| compound | symmetry | case | theory | remark | result | experiment |
|---|---|---|---|---|---|---|
| HfGe2SiO8 | Pm, No. 6 | biaxial ε_∥ = +0.8%, (001) plane | DFT-LDA | doubtful: it includes the strain energy of another functional's geometry | strain energy 2.532 meV per atom | - |
| SnZrTiS6 | - | sheet | PBE+rVV10L | - | enthalpy of formation -1.0 eV per atom | - |
| rock-salt ScSb | Fm-3m | - | WC | - | electronic DOS in a window of about ±0.2 eV centered on the Fermi energy 0.185 states/eV per atom; average Fermi velocity 6.470 10⁵ m/s; directionally averaged bare plasma frequency 2.834 eV; direction-averaged ρλ 41.23 10⁻¹⁶ Ω m² | - |
| ordered In0.4Al0.6P | Imm2, No. 44 | biaxial ε_∥ = -1%, (100) plane | GFN1-xTB (tight binding) | - | strain energy 1.933 meV per atom; average in-plane normal stress (+ tensile, − compressive) -1.337 GPa | - |
| TeI | - | sheet, +1.5% biaxial strain in its plane | r²SCAN | - | ionization potential 5.7 eV | - |
| ordered Ga0.75Al0.25N | Cm, No. 8 | - | revPBE | - | computed E_g^dir 2.049 eV | Ga0.75Al0.25N (alloy, P63mc): band gap 3.95 eV (film, 106 nm, 300 K, spectroscopic ellipsometry) |
| PtZnSn2 | P-3m1, No. 164 | - | DFT-LDA | - | volume 20 Å³ per atom | - |
| hexagonal lanthanum sesquioxide | P-3m1, No. 164 | applied [1-100]–[11-20] shear of +4.5% | PET-OMAD-S (machine-learned potential) | - | strain energy 10.68 meV per atom; shearing stress 3.109 GPa | - |
| KGdSeTe | R3m, No. 160 | - | MACE-MPA-0+D3(BJ) (machine-learned potential) | - | wavenumber of the lowest-lying optical phonon at the Brillouin zone centre (negative if imaginary) 92.31 1/cm | - |
| AuCu4In3 | P-6m2, No. 187 | - | PET-OMat-S (machine-learned potential) | - | enthalpy of formation 0.2 eV per atom | - |
| boron nitride (BN) | P63/mmc, No. 194 | - | r2SCAN+rVV10 | without LO-TO splitting | highest optical phonon frequency at Γ 1376 1/cm | highest zone-centre phonon 1366 cm⁻¹ (hexagonal, AA' stacking, Raman spectroscopy) |
| ordered Ta0.25Nb0.75P | C2, No. 5 | biaxial ε_∥ = +1.5%, (010) plane | GGA-PBEsol | - | volume 16 Å³ per atom | - |
| Ag2PbSnS4 | C2/m, No. 12 | - | GGA-PBEsol | - | mean Sn-site bond distance (CN = 6) 2.707 angstrom | - |
| LaYGa2O6 | R32, No. 155 | - | HSE06@PBE | - | computed E_g^dir 5.069 eV | - |
| B2 TiRu | - | external pressure of 4 GPa | SevenNet-l3i5 (machine-learned potential) | - | volume 14 Å³ per atom | TiRu (Pm-3m) at ambient pressure: volume 14.47 Å³/atom (diffraction) |
| Mg4VN4 | P-43m, No. 215 | +2.4% biaxial strain parallel to (001), zero out-of-plane strain | GGA-PBE | - | electronic DOS in a window of about ±0.2 eV centered on the Fermi energy 0.332 states/eV per atom; near-E_F spin polarization 99.98 %; maximum site-projected spin moment 0.862 μB | - |